Calculations on monoclinic ZnAgLiSiO$_4$ (Pc) with hybrid DFT (HSE06) yield a cell volume per atom of 11.7 Å³/atom.

Calculations on triclinic strontium uranium tungsten nitride Sr$_{24}$UW$_7$N$_{32}$ (P1) (no spin) with r2SCANh yield a cell volume per atom of 18.7 Å³/atom.

Calculations on Ca15Sn(CN2)16 (R-3m) with B3LYP yield a cell volume per atom of 15.0 Å³/atom.

With r2SCAN+rVV10, we obtain for orthorhombic La$_4$Sb$_3$Te (Pmmm) a cell volume per atom of 34.5 Å³/atom.

Calculations on tetragonal Pt$_2$AuAl intermetallic (P4/mmm) with DFT (r2SCAN) yield a cell volume per atom of 15.3 Å³/atom.

Calculations on orthorhombic titanium niobium gallium germanide Ti$_3$NbGaGe$_7$ (Imm2) with DFT (r2SCAN) yield a cell volume per atom of 16.1 Å³/atom.

With DFT (r2SCAN), we obtain for Cs2Ti5O10 (Cmcm) a cell volume per atom of 16.2 Å³/atom.

With DFT (r2SCAN), we obtain for rhombohedral Zr$_3$C$_2$Bi$_2$ (R$\bar{3}$m) a cell volume per atom of 20.4 Å³/atom.

Calculations on NiIrGe2 (C2/m) with DFT (r2SCAN) yield a cell volume per atom of 14.7 Å³/atom.

With DFT (r2SCAN), we obtain for rhombohedral InSc$_{15}$Fe$_7$SrS$_{32}$ (R3m) a cell volume per atom of 21.2 Å³/atom.

Calculations on chalcopyrite ZnGeP$_2$ (I$\bar{4}$2d) with DFT (r2SCAN) yield a cell volume per atom of 19.9 Å³/atom. In the lab, it shows a volume of 20.05 Å³/atom (diffraction).

Calculations on monoclinic MgYNd$_2$O$_5$Cl (P2$_1$/c) with r2SCAN+rVV10 yield a cell volume per atom of 14.6 Å³/atom.